Simulation summary

Task: estimate the LAK result for Pb2O3 in P2_1/c, no. 14.
Answer: formation enthalpy -1.13 eV per atom
In the lab, Pb2O3 (P21/c) shows a formation enthalpy of -491.7 kJ/mol (298 K).

Task: estimate the r²SCAN result for FeBr2 in P-3m1, no. 164.
Answer: formation enthalpy -0.72 eV per atom
Measurements on it find a formation enthalpy of -249.8 kJ/mol (298 K).

Task: estimate the revPBE result for MnP-type CrAs.
Answer: formation enthalpy -0.18 eV per atom

Task: estimate the LAK result for pyrite-type RuS2 in Pa-3, no. 205.
Answer: formation enthalpy -0.67 eV per atom
In the lab, RuS2 (Pa-3) shows a formation enthalpy of -49.2 kcal/mol (298 K).

Task: estimate the B3LYP result for BaMnO3 in P63mc.
Answer: formation enthalpy -2.48 eV per atom

Q: What does LAK give for rutile RuO2?
A: The formation enthalpy is -1.36 eV per atom.
As measured, it has a formation enthalpy of -72.8 kcal/mol (298 K).

Task: estimate the r²SCAN result for LiBa4Ga5Se12 in P-42_1c, no. 114.
Answer: formation enthalpy -1.44 eV per atom

Q: What does RPBE give for Mn4Nb2O9 in P-3c1, no. 165?
A: The formation enthalpy is -1.91 eV per atom.

Task: estimate the r2SCANh result for LiYF4 in I4_1/a, no. 88.
Answer: formation enthalpy -4.10 eV per atom

Q: What does PBE+D3 give for CeCu2Si2 in I4/mmm, no. 139?
A: The formation enthalpy is -0.59 eV per atom.

Task: estimate the r2SCAN+rVV10 result for L10 FePt in P4/mmm.
Answer: formation enthalpy -0.33 eV per atom
Experiment gives it a formation enthalpy of -45.9 kJ/mol (give or take 0.02).

Task: estimate the GGA-PBEsol result for Pr3Ga3Ge2O10S3 in P-62c, no. 190.
Answer: formation enthalpy -2.17 eV per atom

Q: What does r2SCAN+rVV10 give for NaV2O5 in Pmmn?
A: The formation enthalpy is -2.60 eV per atom.

Q: What does HSEsol give for Ni2SiO4 in Fd-3m?
A: The formation enthalpy is -2.15 eV per atom.
Measurements on Ni2SiO4 (Fd-3m) find a formation enthalpy of -2.03 eV/atom (spinel, 298 K).

Q: What does MS2 give for Na2ZnGe2S6 in Cc, no. 9?
A: The formation enthalpy is -0.80 eV per atom.

Q: What does GGA-PBEsol give for lawsonite (CaAl2Si2O7(OH)2·H2O) in Cmcm, no. 63?
A: The formation enthalpy is -2.45 eV per atom.
Experimentally, CaAl2Si2O7(OH)2·H2O (Cmcm) has a formation enthalpy of -4869.1 kJ/mol for CaAl2Si2O7(OH)2(H2O), or -2.6561 eV/atom (lawsonite, 298 K).